First-principles data

## In₃AlN₄ (space group Pm, #6)
HSE06@PBE results
calculated band-gap energy: 1.24 eV

## Sn₅SiGe₆ (space group P31m, #157), -1% biaxial strain parallel to (0001)
HSEsol results
calculated band-gap energy: 0.00 eV

## γ-Nb4N3 (space group I4/mmm), +3% biaxial strain in the (001) plane, other dimensions held
AM05 results
calculated band-gap energy: 0.00 eV
lab value: unstrained NbN0.75 (alloy): band gap 0 eV (metallic, no gap)

## cubic PbTiO₃ (space group Pm-3m, #221), input space group Pmmm, No. 47
DFT (LDA) results
calculated band-gap energy: 1.47 eV

## GeSb₂SeTe₃, 2D sheet
PW91 results
calculated band-gap energy: 0.32 eV

## InAlN₂ (space group P3m1, #156), +4.5% biaxial strain parallel to (0001)
HSE06@PBE results
calculated band-gap energy: 1.79 eV
lab value: Al0.5In0.5N (alloy, wurtzite, P63mc): optical gap 2.56 eV (film, sputtered on sapphire, degenerate n-type 10^20-10^21 cm-3, Burstein-Moss shifted)

## vacancy-ordered double perovskite Cs₂SnCl₆, +2% (001) biaxial strain, out-of-plane dimension fixed
DFT-PBEsol results
calculated band-gap energy: 2.32 eV
lab value: unstrained Cs2SnCl6 (Fm-3m): optical gap 4.66 eV (diffuse reflectance)

## NaYO₂ (space group I4₁/amd, #141)
DFT-PBE results
calculated band-gap energy: 4.20 eV

## chalcopyrite AgGaSe₂
DFT-PBE results
calculated band-gap energy: 0.19 eV
lab value: band gap 1.7 eV (optical absorption edge)

## PbSc₂ZrO₆ (space group R32, #155), at p = 16 GPa
HSEsol results
calculated band-gap energy: 3.05 eV

## MgTiGeO₅ (space group Amm2, #38), +4.5% (100) biaxial strain, out-of-plane dimension fixed
HSEsol results
calculated band-gap energy: 3.86 eV

## MgZnIr₄O₈ (space group F-43m, #216)
PBE+U results
calculated band-gap energy: 0.83 eV

## BaTe₂ (space group I4/mcm, #140), -1% biaxial strain parallel to (001)
GW (G0W0@PBE) results
calculated band-gap energy: 0.88 eV

## AgBr (space group F-43m)
HSE06@PBE results
calculated band-gap energy: 2.41 eV
lab value: AgBr (Fm-3m): band gap 2.68 eV

## CdGa₂S₄ (space group Fd-3m, #227), fixed CdIn₂S₄ cell
SCAN results
calculated band-gap energy: 0.94 eV
lab value: unstrained CdGa2S4 (I-4): band gap 3.44 eV (single crystal, photoelectric measurements)

## Cs3KAg2Sb2 (space group Pm), -3% biaxial strain in the (001) plane
HSE06@PBE results
calculated band-gap energy: 1.63 eV

## TiSiC2 (space group P63mc)
PBE0 results
calculated band-gap energy: 2.71 eV

## MgSnO₂ (space group P4mm, #99)
PBE0@PBE results
calculated band-gap energy: 3.17 eV

## alpha-rhombohedral B
DFT-HSE06 results
calculated band-gap energy: 2.11 eV
lab value: B (phase not stated): band gap 1.5 eV (approximate)

## Pb₃HfNb₂O₉ (space group Cmmm, #65)
BLYP results
calculated band-gap energy: 0.00 eV

## orthorhombic BaH₂
DFT-HSE06 results
calculated band-gap energy: 3.71 eV

## GeSi₉ (space group Cm, #8), -2% [010] uniaxial strain
DFT-PBEsol results
calculated band-gap energy: 0.27 eV

## CoFe (space group R-3m, #166), initial space group R-3m
DFT-PBE results
calculated band-gap energy: 0.00 eV
lab value: CoFe (phase not stated): band gap 0 eV (metallic, no gap)

## TaNbMoSi6 (space group P2), -1% uniaxial strain along [001]
DFT-PBEsol results
calculated band-gap energy: 0.00 eV

## In₃Al₂GaP₃As₃ (space group Cm, #8), -1% [001] uniaxial strain
HSE06@PBE results
calculated band-gap energy: 1.80 eV

## Ti₃VO₈ (space group C222, #21), -2% [100] uniaxial strain
DFT-PBE results
calculated band-gap energy: 0.00 eV

## MgCuO₂ (space group P-6m2, #187)
PBEsol+U results
calculated band-gap energy: 0.00 eV

## Si₂GeO₆ (space group C2, #5), +3% biaxial strain parallel to (001)
HSE06@PBE results
calculated band-gap energy: 6.35 eV

## HfTiCl₈ (space group P2, #3)
GW (G0W0@PBE) results
calculated band-gap energy: 5.01 eV

## Al₂PAs (space group C2, #5)
DFT-PBE results
calculated band-gap energy: 1.44 eV

## YSc₂AlN₄ (space group I4/mmm, #139), -2.4% [001] uniaxial strain
DFT-PBE results
calculated band-gap energy: 0.35 eV

## Fe7Co (space group P2/m), +1.6% biaxial strain in the (100) plane
DFT-PBEsol results
calculated band-gap energy: 0.00 eV